Formula; Space group; System; Theory; Remark; Average volume per atom [Å3/atom]; measured
Ag3NbS2TeSe; Cm, #8; -1% biaxial strain in the (001) plane; vdW-DF3-opt1; -; 27.2; -
Zr3Sc2Zn; P4/mmm; -; r2SCAN+D3(BJ)-ATM; -; 21.7; -
CaY2Ag2Au; I4mm; -; DFT-LDA; -; 22.1; -
Cu6AsN; Fm-3m, #225; -; TPSSh; -; 18.3; -
CuAuV2O6; R3, #146; -; r²SCAN; doubtful: it relaxed to a cell whose proportions differ from the given one's by over 8%; 11.0; -
LaInO3; P63/mmc; -2% uniaxial strain along [11-20]; vdW-DF3-opt1; -; 15.5; unstrained LaInO3 (Pnma): volume = 13.97 Å³/atom (295 K, diffraction)
1T-HfSe2; -; -0.8% uniaxial strain along [1-100]; r2SCAN+D3(BJ); -; 25.1; -
Nb; Im-3m; +2% biaxial strain in the (001) plane; GFN1-xTB (tight binding); -; 19.4; unstrained Nb (Im-3m): volume = 18.56 Å³/atom (diffraction)
Ba2SrNSb; P4/mmm; -; r²SCAN; -; 31.7; -
zircon-type ScVO4; -; -; GGA-PBEsol; -; 11.7; volume = 11.79 Å³/atom (296 K, diffraction)
TiIn; P4/mmm, #123; -; r2SCAN+SOC; -; 18.9; -
ZrTa2W; P4/mmm, #123; -; vdW-DF-cx; -; 18.3; -
Mo2RhAl; Pmmm, #47; -; GGA-PBEsol; -; 14.5; -
CaPdRuSiGe; C222_1, #20; -; rev-vdW-DF2; -; 17.8; -
Al3Ga5C2O8; P1; -; vdW-DF2; -; 14.1; -
TiWCAs; P-6m2; -; r²SCAN; -; 13.2; -